At the r2SCAN level, In2AlAs2Sb [Imm2, #44] (+2.4% uniaxial strain along [001]) shows a cell volume per atom of 28.9 Å³ per atom. According to r2SCAN, Au3CuSn4 intermetallic [C2/m, #12] (+1% biaxial strain in the (001) plane) has a cell volume per atom of 22.1 Å³ per atom. At the r2SCAN level, Mg3CdZn2Se6 [P3m1] shows a cell volume per atom of 25.5 Å³ per atom. At the PBE level, In2Ga2AsSb3 [R3m, #160] shows a cell volume per atom of 31.7 Å³ per atom. According to MACE-MPA-0 (machine-learned potential), Sr2ZrNbO6 [P4/mmm] has a cell volume per atom of 14.2 Å³ per atom. At the SevenNet-l3i5 (machine-learned potential) level, the cerium nickel silicide Ce2NiSi3 [P-6m2, #187] (+1.5% uniaxial strain along [11-20]) shows a cell volume per atom of 19.3 Å³ per atom. At the PET-OMAD-S (machine-learned potential) level, the strontium silver silicide SrAg2Si2 [I4/mmm, #139] shows a cell volume per atom of 19.5 Å³ per atom. When SrAg2Si2 (I4/mmm) is measured, the volume is 20.11 Å³/atom (diffraction). According to PBEsol, titanium(II) oxide [P63/mmc, #194] has a cell volume per atom of 9.4 Å³ per atom. In the lab, TiO (Fm-3m) shows a volume of 9.89 Å³/atom (diffraction). At the CHGNet 0.3.0 (machine-learned potential) level, the lead iron niobium oxide Pb2FeNbO6 [P4/mmm, #123] (-2.4% biaxial strain in the (001) plane) (remark: not the ground state) shows a cell volume per atom of 13.0 Å³ per atom. According to PET-MAD-S 1.6 (machine-learned potential), BSnN2Cl [I-4m2, #119] has a cell volume per atom of 13.4 Å³ per atom. According to PBEsol, the zinc mercury telluride Zn3HgTe4 [Amm2, #38] (Imm2 order) has a cell volume per atom of 29.5 Å³ per atom. According to PBEsol, NbRuCoNi intermetallic [Pmmm, #47] has a cell volume per atom of 12.6 Å³ per atom.